Simulation summary

MnTcF6 in #225, (111)-layered antiferromagnetic order | TASK | max. atomic spin moment ms: 4.644 Bohr magnetons
α-diarsenic tritelluride, under +4.5% shear between [001] and [010] | r2SCAN+D3(BJ) | average distance from each atom to its closest neighbor: 2.704 Å | minimum first-shell distance around Te: 2.641 Å | maximum first-shell Te–neighbour separation r_max: 3.401 Å
wurtzite lithium bromide | PET-OMAD-S (machine-learned potential) | volume: 24.5 Å3/atom [measured: LiBr (Fm-3m): volume 20.81 Å³/atom (diffraction)]
Pt2Te in #194 | SevenNet-l3i5 (machine-learned potential) | elastic stiffness c44: 38.88 GPa | Hill-averaged Poisson ratio: 0.402 | polycrystalline longitudinal sound velocity: 3.617 km s⁻¹ | transverse elastic wave velocity in the polycrystal: 1.464 km s⁻¹ | Debye temperature derived from elastic moduli: 181.4 K
Ge2Se3 in #15 | r²SCAN (remark: doubtful: it relaxed to a cell whose proportions differ from the given one's by over 8%) | formation energy per atom: -0.05 eV atom⁻¹
CaAuZn2Ga in #107 | HSE06 | formation energy per atom: -0.42 eV atom⁻¹
In2Sb2S3Te3 in #10 | r2SCAN+D4 | DOS near EF (about ±0.2 eV): 0.217 states/eV per atom
PdAu2In in #156 | rSCAN | DOS near EF (about ±0.2 eV): 0.353 states/eV per atom | mean Fermi velocity ⟨vF⟩: 7.816 10⁵ m/s
L10 FeNi in P4/mmm, at 4 GPa | SevenNet-0 (machine-learned potential) | lowest zone-centre optic mode frequency (negative when imaginary): 180.2 cm^-1
Mn7Cr in #139 | MACE-MPA-0 (machine-learned potential) | lowest zone-centre optic mode frequency (negative when imaginary): 118.8 cm^-1
ZnLuAlS4 in #82 | LDA | formation energy per atom: -1.30 eV atom⁻¹
Ba2TlVO6 in #148 | HSE06 (remark: doubtful) | formation energy per atom: -2.19 eV atom⁻¹